With HSE06 hybrid DFT, we obtain for Cs2K2Mg4Sb3As (I4mm) a calculated band gap of 1.6 eV.

With HSE06 hybrid DFT, we obtain for FeGeHf₂ (No. 63) a density of states within about 0.2 eV of the Fermi energy of 0.340 states/eV per atom, a near-EF spin polarization of 4.57 % and a largest single-site spin moment (m_max) of 2.211 μ_B.

Calculations on LiO₃Ta (No. 62) (under an applied pressure of 3 GPa) with HSE06 hybrid DFT yield a calculated band gap of 4.3 eV. Experimentally, LiO3Ta (R3c) at ambient pressure has a band gap of 4.8 eV (powder, UV-vis diffuse reflectance).

Calculations on NaO₂Ta (No. 194) with DFT (PBEsol) yield a frequency of the lowest Γ-point optical mode (negative values denote imaginary frequencies) of 58.04 cm-1, a mean electronic dielectric constant ε∞ of 7.383 and a mean long-wavelength refractive index of 2.717.

Calculations on Co2Pt3Ni2 (I4mm) with r2SCAN meta-GGA yield a cell volume per atom of 13 Å3/atom.

Calculations on BMn₂Ta (No. 63) with DFT (PBEsol) yield a ΔHf of -0.5 eV per atom.

With PET-OMat-S (machine-learned potential), we obtain for Ge₂Si₃Sn₅ (No. 8) a cell volume per atom of 29 Å3/atom.

Calculations on IrSbTe (No. 198) (-1% isotropic strain within the (111) plane) with DFT (PBEsol) yield a cell volume per atom of 22 Å3/atom.

With DFT (PBEsol), we obtain for CrFeNi₆ (No. 123) a ΔHf of 0.0 eV per atom.

With HSE06 hybrid DFT, we obtain for Mo₃Ni₂Ru₃ (No. 99) a bulk modulus B of 276 GPa.

Calculations on Sr2Zn3Al (P-6m2) (+1% biaxial strain in the (11-20) plane) with r2SCAN meta-GGA yield a cell volume per atom of 26 Å3/atom.

With DFT (PBEsol), we obtain for CoFe₂Pt₃ (No. 25) a magnetic moment of 1.4 μB per atom.

With HSE06 hybrid DFT, we obtain for Pd₂PtV₃ (No. 123) (uniaxial [110] strain of +2.4%) a cell volume per atom of 14 Å3/atom.

Calculations on C₁₆H₄F₆P₂S₂ (No. 2) with r²SCAN+D3(BJ) (remark: doubtful: two programs disagree under rVV10) yield a lattice parameter a of 3.808 Å.

Calculations on Br₂Cl₂In₂Pb (No. 12) (under biaxial strain of +2.4% in the (001) plane, other dimensions fixed) with r²SCAN+rVV10 yield a harmonic average of the effective mass of holes over crystal directions of 0.835 m₀, an E(ε) − E(0) of 5.233 meV atom⁻¹ and an average in-plane stress (σxx + σyy)/2 (tensile > 0) of 0.989 GPa.

Calculations on CuMnSn (No. 62) with BEEF-vdW yield a magnetic moment of 1.1 μB per atom.